Computed values

r²SCAN predicts that Co on the Cu site in T′-La2CuO4 (1 in 5) has a density of states within about 0.4 eV of the Fermi level of 0.127 states/eV per atom, a spin polarisation near the Fermi level of -31.21 %, a net spin moment of the cell of 3.141 μB and a largest spin moment on one atom of 2.021 μB.
r2SCAN+D3(BJ) gives Sb on the W site (site 1 of 3) in NbW3Se7Te (P3m1, no. 156) (1 in 9) a density of states within about 0.4 eV of the Fermi level of 0.314 states/eV per atom.
r²SCAN gives Ge on the Sn site in Mo3SnS6Se2 (P3m1, no. 156) (1 in 4) (remark: doubtful: the average over energy may be far from the value at the Fermi level itself, and can even change the other way) a density of states within about 0.4 eV of the Fermi level of 0.072 states/eV per atom.
r²SCAN predicts that Ga substituting for B in Y2Ru2BSi2 (C2/m) (1 in 4) has a density of states within about 0.4 eV of the Fermi level of 0.411 states/eV per atom.
TPSS predicts that a neutral Au vacancy (next to 2 Au and 6 Sn) in Au2InSn3 (P-6m2) (36-atom cell) has a density of states within about 0.4 eV of the Fermi level of 0.460 states/eV per atom.
MVS predicts that a neutral O vacancy (site 3 of 3) in Pb2HfNbO6 (I4mm) (30-atom cell) has a density of states within about 0.4 eV of the Fermi level of 0.339 states/eV per atom.
WC gives Al on the Ge site (site 1 of 2) in Ba4Ge2O (P2_1/m, no. 11) (1 in 8) a density of states within about 0.4 eV of the Fermi level of 0.421 states/eV per atom.
mBEEF gives Ir at a substitutional site in hexagonal close-packed Ni (1 in 36) a density of states within about 0.4 eV of the Fermi level of 1.014 states/eV per atom, a spin polarisation near the Fermi level of -67.03 % and a largest spin moment on one atom of 0.824 μB.
r2SCAN+rVV10 gives Ta5Ni (Cmmm) a density of states within about 0.4 eV of the Fermi level of 1.015 states/eV per atom.
HISS predicts that Si substituting for C (next to 6 Cr) in TaCrGaC (P-3m1) (1 in 8) (remark: doubtful: the cells may be in different spin or electronic states, so their differences needn't come from the stated change) has a density of states within about 0.4 eV of the Fermi level of 0.228 states/eV per atom.
HSE06 gives Sr2Co2O5 (Cm, no. 8) a density of states within about 0.4 eV of the Fermi level of 0.118 states/eV per atom, a spin polarisation near the Fermi level of -37.50 % and a largest spin moment on one atom of 1.980 μB. As measured, SrCoO2.5 (Ima2) has an ordered moment of 3.12 μB (for Co, give or take 0.13, the larger of two, on the octahedral site, at 10 K, by neutron diffraction, on a powder).
r2SCAN+rVV10 predicts that Au7Zn (Fm-3m, no. 225) has a density of states within about 0.4 eV of the Fermi level of 0.293 states/eV per atom.
PBEsol gives NbCuAl (I4mm, no. 107) a density of states within about 0.4 eV of the Fermi level of 0.408 states/eV per atom.
r²SCAN predicts that Hf substituting for Al in B2 RuAl (Pm-3m) (1 in 16) has a density of states within about 0.4 eV of the Fermi level of 0.721 states/eV per atom.
HSE06 gives a neutral Ti-on-Al antisite in TiGaAl (I41/amd) (24-atom cell) a density of states within about 0.4 eV of the Fermi level of 0.380 states/eV per atom.
r2SCAN+SOC predicts that Zr3MoSi2 (Pmc2_1, no. 26) has a density of states within about 0.4 eV of the Fermi level of 0.659 states/eV per atom.
vdW-DF-C09 predicts that PtCoNi2Si2 (P4mm, no. 99) has a density of states within about 0.4 eV of the Fermi level of 0.671 states/eV per atom.
r2SCAN-L predicts that Co on the Ru site in YRuGa5 (P4/mmm, no. 123) (1 in 4) has a density of states within about 0.4 eV of the Fermi level of 0.328 states/eV per atom.
HSE03 gives Mg on the Sc site in ScIr3B2 (P6/mmm, no. 191) (11.1% Mg) (remark: doubtful: the cells may differ in a second way, such as a distortion that only some of them made, so their differences needn't come from the stated change) a density of states within about 0.4 eV of the Fermi level of 0.181 states/eV per atom.
r²SCAN gives Ga substituting for Sn in Ta2Fe3Sn (P63/mmc) (1 in 6) a density of states within about 0.4 eV of the Fermi level of 0.747 states/eV per atom, a spin polarisation near the Fermi level of 44.01 %, a net spin moment of the cell of 37 μB and a largest spin moment on one atom of 2.341 μB.
HSE06 predicts that Y4Ni2SiGe3 (Cm, no. 8) has a density of states within about 0.4 eV of the Fermi level of 0.493 states/eV per atom.
PBEsol predicts that a neutral C vacancy in Zr3C2 (R-3m) (35-atom cell) has a density of states within about 0.4 eV of the Fermi level of 0.596 states/eV per atom.
optB88-vdW gives a neutral native Pt interstitial in Sc6PtBi2 (P31m, no. 157) (27-atom cell) a density of states within about 0.4 eV of the Fermi level of 1.016 states/eV per atom.
PBEsol gives a neutral O vacancy defect in Ti3ZnO (Cmcm, no. 63) (30-atom cell) a density of states within about 0.4 eV of the Fermi level of 0.841 states/eV per atom.
optB88-vdW predicts that In5GaP2Sb4 (P1, no. 1) has a density of states within about 0.4 eV of the Fermi level of 0.071 states/eV per atom.
PBEsol gives AgSn (P6_3/mmc, no. 194) a density of states within about 0.4 eV of the Fermi level of 0.356 states/eV per atom.
HSEsol gives Ru on the Rh site (next to 1 Mn, 5 Rh and 8 Ti) in Ti4MnRh3 (P4/mmm, no. 123) (1 in 12) (remark: doubtful: the cells may differ in a second way, such as a distortion that only some of them made, so their differences needn't come from the stated change) a density of states within about 0.4 eV of the Fermi level of 0.585 states/eV per atom.
PBEsol gives half-Heusler TmPtSb a density of states within about 0.4 eV of the Fermi level of 2.478 states/eV per atom, a spin polarisation near the Fermi level of -82.53 % and a largest spin moment on one atom of 1.526 μB.
HSE06 predicts that Hg substituting for In in MgHf4InC2 (P-6m2) (1 in 4) has a density of states within about 0.4 eV of the Fermi level of 0.383 states/eV per atom.
PBEsol predicts that Hf3Zn2Pb (P4/mmm, no. 123) has a density of states within about 0.4 eV of the Fermi level of 0.701 states/eV per atom.
mBEEF gives HfNb2TiO8 (Pm, no. 6) a density of states within about 0.4 eV of the Fermi level of 0.237 states/eV per atom.
PBEsol gives Zr8C4O (P-4m2, no. 115) a density of states within about 0.4 eV of the Fermi level of 0.541 states/eV per atom.